Computed values

At the DFT (r2SCAN) level, AsGa6P2Sb3 in C2/m, monoclinic shows a density of states within about 0.4 eV of the Fermi energy of 0.405 states/eV per atom.
According to PBEsol+SOC, PrMn2Ge2 in I4/mmm (remark: doubtful: the run may have ended in a false, metastable or unconverged electronic or spin state) has a density of states within about 0.4 eV of the Fermi energy of 1.929 states/eV per atom, a max. atomic spin moment m_s of 1.928 μ_B and a maximum absolute site-resolved orbital moment m_orb of 2.112 μ_B. When it is measured, the ordered moment is 2.8 μB (for Mn, 2 K, neutron diffraction).
According to hybrid DFT (HSE06), intermetallic Ag4Cu in Fmmm, orthorhombic has a density of states within about 0.4 eV of the Fermi energy of 0.228 states/eV per atom.
According to r2SCAN-L, intermetallic Ca2CuAuGa in Cm, monoclinic has a density of states within about 0.4 eV of the Fermi energy of 0.486 states/eV per atom.
According to DFT-PBEsol, BiGa3NP in P1, triclinic has a density of states within about 0.4 eV of the Fermi energy of 0.227 states/eV per atom and a maximum zone-centre vibrational frequency of the computational cell of 547.7 cm^-1.
At the r2SCAN+rVV10 level, niobium(IV) sulfide in P63/mmc, hexagonal (on the lattice of NbSe2) shows a density of states within about 0.4 eV of the Fermi energy of 0.642 states/eV per atom.
At the PBEsol+SOC level, Pb2NiN2 (lead nickel nitride) in Fmmm, orthorhombic shows a density of states within about 0.4 eV of the Fermi energy of 0.698 states/eV per atom, a max. atomic spin moment m_s of 0.353 μ_B and a maximum absolute site-resolved orbital moment m_orb of 0.020 μ_B.
According to DFT (r2SCAN), La2O2Sb in I4/mmm, tetragonal has a density of states within about 0.4 eV of the Fermi energy of 0.178 states/eV per atom and a maximum zone-centre vibrational frequency of the computational cell of 530.4 cm^-1.
At the DFT (LDA) level, Ti4STe7 in P3m1 (on the lattice of Mo4STe7) shows a density of states within about 0.4 eV of the Fermi energy of 0.844 states/eV per atom.
According to MS2, Al3Co4Si4 (aluminum cobalt silicide) in I-43m, cubic has a density of states within about 0.4 eV of the Fermi energy of 0.377 states/eV per atom.
According to BEEF-vdW, intermetallic LaPt2Au in C2/m, monoclinic has a density of states within about 0.4 eV of the Fermi energy of 0.369 states/eV per atom.
According to r2SCAN+rVV10, Pd3In in Immm has a density of states within about 0.4 eV of the Fermi energy of 0.469 states/eV per atom.
At the DFT-PBEsol level, scandium monosulphide in P63/mmc, hexagonal shows a density of states within about 0.4 eV of the Fermi energy of 0.616 states/eV per atom.
At the hybrid DFT (HSE06) level, WIn2AsO8 in Cmmm shows a density of states within about 0.4 eV of the Fermi energy of 0.103 states/eV per atom.
At the DFT (LDA) level, In3PdPt2Zn3Zr3 in Imm2, orthorhombic (at 10 GPa) shows a density of states within about 0.4 eV of the Fermi energy of 0.362 states/eV per atom.
According to DFT (r2SCAN), intermetallic TaTiVCu in Ama2, orthorhombic has a density of states within about 0.4 eV of the Fermi energy of 0.990 states/eV per atom, a maximum zone-centre vibrational frequency of the computational cell of 350.7 cm^-1 and an alloy formation enthalpy from the P42/mmc parent compounds Ti2VCu and Ta2VCu of -15.66 meV per atom.
At the DFT (r2SCAN) level, MnCuFe2Pt2Ni6 in I4mm shows a density of states within about 0.4 eV of the Fermi energy of 0.810 states/eV per atom, a spin polarization near E_F of -57.33 %, a G_VRH of 52.03 GPa, a Hill Young's modulus E_H of 142.7 GPa, a maximum zone-centre vibrational frequency of the computational cell of 279.6 cm^-1 and a max. atomic spin moment m_s of 3.771 μ_B.
At the DFT-PBEsol level, Pd3CuAg2O6 (palladium copper silver oxide) in P2/m, monoclinic (on the lattice of Pd3Ag2AuO6) shows a density of states within about 0.4 eV of the Fermi energy of 0.457 states/eV per atom.
At the GAM level, Sc2NO in C2/m shows a density of states within about 0.4 eV of the Fermi energy of 0.293 states/eV per atom.
At the DFT (r2SCAN) level, intermetallic Sr2MgAl3 in Cm, monoclinic shows a density of states within about 0.4 eV of the Fermi energy of 0.425 states/eV per atom and a maximum zone-centre vibrational frequency of the computational cell of 284.4 cm^-1.
According to DFT-PBEsol, intermetallic AlNi3Pt4 in I4/mmm, tetragonal has a density of states within about 0.4 eV of the Fermi energy of 1.193 states/eV per atom, a spin polarization near E_F of -23.17 %, a G_VRH of 99.65 GPa, a Hill Young's modulus E_H of 262.7 GPa, a maximum zone-centre vibrational frequency of the computational cell of 310.5 cm^-1 and a max. atomic spin moment m_s of 0.572 μ_B.
At the DFT-PBEsol level, A15 elemental chromium shows a density of states within about 0.4 eV of the Fermi energy of 0.824 states/eV per atom.
According to optB86b-vdW, intermetallic ScMnNiRh in Pmmm, orthorhombic has a density of states within about 0.4 eV of the Fermi energy of 0.520 states/eV per atom, a spin polarization near E_F of -25.78 % and a max. atomic spin moment m_s of 3.626 μ_B.
According to hybrid DFT (HSE06), SnPbGe2 (tin lead germanide) in P3m1, trigonal has a density of states within about 0.4 eV of the Fermi energy of 0.068 states/eV per atom.